## Cl2Ti (Fmm2), ultrathin sheet, 4 layers
r²SCAN results
calculated direct band gap: 1.220 eV

## O2PdRb2 (Cmc2_1)
HSE results
calculated direct band gap: 3.074 eV

## O6SrTa2, thin film exposing the (010) face, about 8 Å thick (on the ordered crystal's own axes)
HSE results
calculated direct band gap: 5.312 eV

## Mg2AgGaS4 (I-42m), (100) surface, 5.7 Å film
GGA-PBEsol results
calculated direct band gap: 1.854 eV

## ilmenite-type CaO3Sn, (11-20) facet, 5.5 Å film
BLYP results
calculated direct band gap: 2.432 eV

## SSb4Te5 (Cm)
HSE06+D3 results
calculated direct band gap: 0.391 eV

## 2H-Si
HSE results
calculated direct band gap: 1.683 eV
measured: Si (phase not stated): smallest direct gap = 3.4 eV (4.2 K, at Γ point)

## BaV2F12 (P1)
vdW-DF results
calculated direct band gap: 3.171 eV

## Bi4SbScTe9 (Cm)
HSE06+D3(BJ) results
calculated direct band gap: 1.291 eV

## CdSe2Te3Zn4 (Cm), (010) facet, 8.5 Å film
vdW-DF2 results
calculated direct band gap: 1.416 eV

## Cs2S4SrZn2 (C2/m), (010) facet, 8.1 Å film
GGA-PBEsol results
calculated direct band gap: 1.741 eV

## AsIrTe (P2_1/c)
GW (G0W0@r2SCAN) results
calculated direct band gap: 1.469 eV

## α-SeSn, ultrathin sheet, 1 layer
r2SCAN+rVV10 results
calculated direct band gap: 1.483 eV
measured: bulk SeSn (orthorhombic layered, Pnma): smallest direct gap = 1.06 eV (single crystal, 300 K, spectroscopic ellipsometry)

## F8Ge2Sn (C2/m), ultrathin sheet, 1 layer
optB88-vdW results
calculated direct band gap: 3.679 eV

## Cl2KTl (R3m), (11-20) facet, 6.5 Å film
GGA-PBEsol results
calculated direct band gap: 3.649 eV

## HfNi2Si2Ti (R3m), (11-20) facet, 7.9 Å film
HSE results
calculated direct band gap: 0.487 eV

## BiBO3 (P21/c), (100) surface, 12.4 Å film
HSE results
calculated direct band gap: 4.864 eV

## Cu2Se3Si (Imm2), (100) facet, 11.7 Å film
HSE results
calculated direct band gap: 1.025 eV

## SrCuAs (P63/mmc)
HSE results
calculated direct band gap: 0.891 eV

## LiBC (P63/mmc), (11-20) surface, 8.2 Å film
HSE06@PBE results
calculated direct band gap: 1.867 eV

## Ag2Se3Si (P2_1/c)
HSE results
calculated direct band gap: 1.812 eV

## Ag2TeI4 (I4/m), (100) surface, 8.0 Å film
LDA results
calculated direct band gap: 1.186 eV

## Cd3Hg2S2Te3 (R3m)
HISS results
calculated direct band gap: 0.279 eV

## Cd6S2Se3Te (P31m), (10-10) facet, 6.4 Å film
HSE results
calculated direct band gap: 2.656 eV

## AtK (Fm-3m), (001) facet, 14.4 Å film
HSE results
calculated direct band gap: 4.005 eV

## cubic Zr2C (Fd-3m), (001) surface, 4.7 Å film
HSE results
remark: doubtful: the gap is so narrow that the bands may be crossed or inverted
calculated direct band gap: 0.208 eV

## α-LiMgN (F-43m), (110) facet, 3.5 Å film
GGA-PBEsol results
calculated direct band gap: 1.164 eV
measured: bulk LiMgN (alloy, Fm-3m): band gap = 3.2 eV (photoacoustic spectroscopy)

## Ge4SSe3 (P2_1/m), ultrathin sheet, 3 layers
sX-LDA results
calculated direct band gap: 1.470 eV

## ReSTe (P-1), ultrathin sheet, 1 layer
TASK results
calculated direct band gap: 1.231 eV

## CdI4Pb (C2/m), ultrathin sheet, 1 layer
LDA results
calculated direct band gap: 2.458 eV

## AsMgPSn (Cc), (010) facet, 8.5 Å film
HSE results
calculated direct band gap: 1.887 eV

## Ga3AlBAs5 (Cm), (010) surface, 3.9 Å film
PBEsol+D3(BJ) results
calculated direct band gap: 1.810 eV